Calculated properties

When RbAlPH (P63mc) (ε_biax = +1.5% in the (0001) plane) is calculated with B3LYP+SOC, the lowest q = 0 optical phonon frequency ν_opt (minus sign if imaginary) is 57.37 cm⁻¹. When HfSc3Ta4Ga4 (I4mm) is calculated with WC, the average DOS within approximately ±0.4 eV of the Fermi level is 0.767 states/eV per atom. We ran GFN1-xTB (tight binding) on ZrSi3C4 (P-4m2) and found that its effective mass of electrons is 0.83 m_e. We ran MACE-MPA-0 (machine-learned potential) on SrNi2As2 (I4/mmm) (ε_biax = +3% in the (100) plane) and found that its lowest q = 0 optical phonon frequency ν_opt (minus sign if imaginary) is -45.70 cm⁻¹. We ran HSEsol on PtNi5 (P-6m2) (under biaxial strain of +1.5% in the (0001) plane, other dimensions fixed) and found that its average DOS within approximately ±0.2 eV of the Fermi level is 0.367 states/eV per atom, its spin polarization ratio near the Fermi energy is -30.77 % and its maximum local spin moment is 1.295 Bohr magnetons. We ran PET-OMAD-S (machine-learned potential) on CuSiSbS (R3m) (remark: without LO-TO splitting) and found that its highest optical phonon frequency at Γ is 528 cm⁻¹. When LiO8 (Cm) is calculated with GGA-PBEsol, the atomic volume is 10.5 Å³ per atom. When Ga2Al5As4Sb3 (R3m) is calculated with HSE, the atomic volume is 25.5 Å³ per atom. When Ga2AlBP4 (P3m1) is calculated with DFT-LDA (remark: doubtful: it includes the strain energy of another functional's geometry), the enthalpy of formation is -0.24 eV per atom. We ran BLYP on PbTiO3 (C2/m) and found that its atomic volume is 15.0 Å³ per atom. In experiments on PbTiO3 (P4mm), the volume is 12.68 Å³/atom (298 K, diffraction). When ZrInSeS (R3m) is calculated with r²SCAN, the bulk resistivity × MFP, basal plane is 14.66 10⁻¹⁶ Ω m² and the out-of-plane (c-axis) ρλ product is 72.67 10⁻¹⁶ Ω m². When TaW3Mo2 (Cmm2) is calculated with SOGGA, the atomic volume is 15.8 Å³ per atom.